[DFT-PBEsol] Ti2C (space group Fd-3m), (001) surface, 6.5 Å film (remark: doubtful: it includes the strain energy of another functional's geometry): surface energy = 2.15 J/m2
[DFT-PBEsol] Au1 P1 Zr4 (space group P4/mcc, No. 124) (remark: without LO-TO splitting): top optical phonon = 318 cm-1
[AM05] Ag1 Cd3 Ni2 Pt1 Sn3 (space group Pm, No. 6) (remark: doubtful: it includes the strain energy of another functional's geometry): energy of mixing from Pt2Ni2Cd3Sn3 and Ag2Ni2Cd3Sn3 in the Pm structure = 2.276 meV/atom
[LDA+SOC] zincblende SiGe (space group F4̄3m, No. 216): theoretical band gap = 0.40 eV; vs measured: Si0.5Ge0.5 (alloy, amorphous): optical gap 1.43 eV (film, hydrogenated a-Si,Ge:H, about 50 at.% Ge, magnetron sputtered, Tauc plot)
[DFT-PBE] S1 Se2 Zn3 (space group P3m1, No. 156), Cl substitutional on Se (Cl(Se)) (site 1 of 2), site fraction 1/8: lattice constant a = 4.006 Å, lattice constant c = 9.862 Å, mean distance from the doped site to its 4 nearest neighbours = 2.619 Å, change in volume per atom = 2.229 %
[DFT (r2SCAN)] naquite (iron monosilicide), (001) slab, thickness t = 8.8 Å (remark: doubtful: it includes the strain energy of another functional's geometry): surface energy = 2.72 J/m2
[DFT-PBE] Cd3 Hg1 Mg1 Te5 (space group Imm2, No. 44), (100) slab, thickness t = 4.7 Å: theoretical band gap = 1.61 eV
[DFT (LDA)] Ge2 Si2 Ti1 Zr1 (space group C2, No. 5), (100) slab, thickness t = 4.4 Å: density of states within about 0.2 eV of the Fermi level = 0.606 states/eV per atom
[PBE+D3(BJ)] Cd1 Mg1 S1 Se1 (space group P3m1, No. 156), (112̄0) slab, thickness t = 12.5 Å: theoretical smallest direct gap = 2.271 eV
[DFT-PBE] Al2 In1 O6 Sc1 (space group Cm, No. 8): mean electron mass = 0.39 m_e
[DFT-PBEsol] scandium(III) oxide (space group R3̄c, No. 167): shear modulus (Hill average) = 84.85 GPa, Young's modulus (Hill average) = 221.0 GPa, elastic constant C11 = 326.3 GPa, elastic constant C12 = 161.0 GPa, elastic constant C13 = 118.7 GPa, elastic constant C33 = 254.4 GPa; vs measured: Sc2O3 (Ia-3): shear modulus 90.5 GPa (on a polycrystal), Young's modulus 221 GPa
[DFT (LDA)] Mo1 Nb1 W2 (space group C2/m, No. 12): density of states within about 0.4 eV of the Fermi level = 0.476 states/eV per atom
[optB86b-vdW] ZrPtSi2 (space group Pmn21), (100) surface, 8.1 Å film: work function = 4.30 eV
[DFT-PBEsol] monoclinic AlGaO₃: volume = 10.1 Å³/atom
[WC] Hg5 S1 Se4 (space group R3m, No. 160), (112̄0) slab, thickness t = 8.6 Å (remark: doubtful: it includes the strain energy of another functional's geometry): surface energy = 0.16 J/m2
[DFT-PBEsol] O4 Si1 Sn1 (space group Cmmm, No. 65), (010) slab, thickness t = 12.9 Å: ionization energy = 7.32 eV
[RPBE+D3] Br3 Cs2 I3 Mg2 (space group Pm, No. 6), Te substitutional on I (Te(I)) (site 1 of 3), Te doping level: 16.7% (remark: doubtful): net spin moment of the cell = 0.333 μB, largest spin moment on one atom = 0.116 μB
[hybrid DFT (HSE06)] InS, sheet: electron affinity = 4.30 eV
[BLYP] rutile tungsten dioxide (space group P4₂/mnm, No. 136), (100) slab, thickness t = 9.9 Å: density of states within about 0.2 eV of the Fermi level = 0.380 states/eV per atom
[MACE-MPA-0+D3(BJ) (machine-learned potential)] In1 N3 Sc1 Y1 (space group Imm2, No. 44): energy of formation = -1.25 eV/atom
[DFT (r2SCAN)] Cu3Ti-type Cu₃Sn, (100) slab, thickness t = 8.5 Å: work function = 4.66 eV
[rVV10] ScVBr6 (space group P-31m), Mg substituting for Sc, 1 in 6: net spin moment of the cell = 11 μB, largest spin moment on one atom = 1.716 μB
[r2SCAN+D4] Bi1 Sb3 Te6 (space group Pm, No. 6), two-dimensional (2D) nanosheet, N = 2 layers: ionization energy = 4.82 eV
[DFT-PBEsol] Lu1 Os2 Si2 (space group I4/mmm, No. 139), (100) slab, thickness t = 6.2 Å: work function = 4.59 eV
[DFT-PBE] L12 Fe₃Ni: net moment = 1.71 μB/atom
[SCAN] Al5PAs4 (space group R3m), neutral P-on-As antisite (site 3 of 4), 40-atom cell, from the pure elements (remark: doubtful: it includes the strain energy of another functional's geometry): defect formation energy = -0.25 eV
[DFT (LDA)] Mo1 S2 Te2 V1 (space group P6̄m2, No. 187): largest spin moment on one atom = 0.000 μB
[DFT-PBEsol] Cd1 Mg2 Te6 Zn3 (space group P3m1, No. 156), neutral O interstitial defect (Oᵢ), 36-site supercell, all Δμ = 0 relative to the elemental phases (remark: doubtful): defect formation energy = -1.71 eV
[LAK] Bi2 Sb2 Se1 Te5, two-dimensional (2D) nanosheet (remark: doubtful: it includes the strain energy of another functional's geometry): energy of mixing from BiSbTe3 and BiSbSe3 as such sheets = 6.767 meV/atom
[PBE+D3(BJ)] gallium(II) sulfide (space group R3m, No. 160), two-dimensional (2D) nanosheet, N = 2 layers: ionization energy = 5.98 eV; vs measured: GaS (P63/mmc): ionisation energy 6.5 eV
[DFT (r2SCAN)] Lu2 O3 S3 Y2 (space group C2, No. 5): mean distance from O to its 4 nearest neighbours = 2.467 Å, mean distance from S to its 4 nearest neighbours = 2.691 Å
[DFT-PBEsol] CsCl-type LaHg, (110) slab, thickness t = 11.1 Å: surface energy = 1.06 J/m2